DFT results

We ran PET-MAD-S 1.6+D3(BJ) (machine-learned potential) on KSbS₂ in R3̄m and found that its bulk modulus is 42 GPa. When CrTaN₂ in R3̄m is calculated with PET-OMat-S (machine-learned potential), the bulk modulus is 281 GPa. When PbCdSb₄O₁₂ in P3̄1m is calculated with SevenNet-l3i5 (machine-learned potential), the bulk modulus is 97 GPa. We ran MACE-MPA-0 (machine-learned potential) on CuCrTiTe₄ in Ima2 (remark: doubtful) and found that its bulk modulus is 55 GPa. When Cs₂TaCl₆ in Fm3̄m is calculated with SevenNet-l3i5 (machine-learned potential), the bulk modulus is 9 GPa. We ran PET-MAD-S 1.6 (machine-learned potential) on Ga6InSb7 in R3m and found that its bulk modulus is 47 GPa. We ran CHGNet 0.3.0 (machine-learned potential) on Cd3ZnSe4 in P-43m and found that its bulk modulus is 47 GPa. When LiZnAlF₆ in P312 is calculated with PET-MAD-S 1.6 (machine-learned potential), the bulk modulus is 98 GPa. We ran LDA on InSbSTe₂ in R3m (remark: doubtful: the cell is unstable against strain in DFT) and found that its bulk modulus is 49 GPa. We ran GFN1-xTB (tight binding) on CSi₃ in P4̄m2 and found that its bulk modulus is 129 GPa. When GeZrO₃ in Pm3̄m is calculated with LAK, the bulk modulus is 165 GPa. When SiGe in P6₃/mmc is calculated with LDA, the bulk modulus is 85 GPa. When tetragonal bismuth oxide bromide is calculated with RPBE+D3, the bulk modulus is 38 GPa. We ran vdW-DF on face-centered cubic platinum and found that its bulk modulus is 206 GPa. Experimentally, Pt (Fm-3m) has a bulk modulus of 278 GPa. When PtNiTe2 in R3m is calculated with LDA, the bulk modulus is 75 GPa. When HfVO₄ in Pmn2₁ is calculated with MACE-MPA-0 (machine-learned potential), the bulk modulus is 141 GPa. We ran PET-OMat-S (machine-learned potential) on TaNbV₂N₄ in Pmm2 and found that its bulk modulus is 330 GPa. We ran PET-OMat-S (machine-learned potential) on Cs₃RbCl₄ in Cmmm and found that its bulk modulus is 15 GPa. When Ru4Rh2CoCuAl8 in Cmmm is calculated with SevenNet-l3i5 (machine-learned potential), the bulk modulus is 189 GPa. When CuGaSeTe in P3m1 is calculated with PET-MAD-S 1.6 (machine-learned potential), the bulk modulus is 54 GPa. We ran PBE+D3(BJ) on magnesia in Fm3̄m and found that its bulk modulus is 159 GPa. Measurements on it find a bulk modulus of 162.8 GPa (rock salt, single crystal, 300 K, Brillouin light scattering with XRD). We ran PBE on In₃GaP₂As₂ in R3m and found that its bulk modulus is 56 GPa. When hcp zinc in P6₃/mmc is calculated with PET-OMat-S (machine-learned potential) (remark: doubtful: it relaxed to a cell whose proportions differ from the given one's by over 8%), the bulk modulus is 64 GPa. Experimentally, it has a bulk modulus of 68.3 GPa (single crystal, 295 K). We ran PET-OMat-S (machine-learned potential) on zinc-blende gallium(III) arsenide and found that its bulk modulus is 59 GPa. Experiment gives GaAs (F-43m) a bulk modulus of 75 GPa (cubic).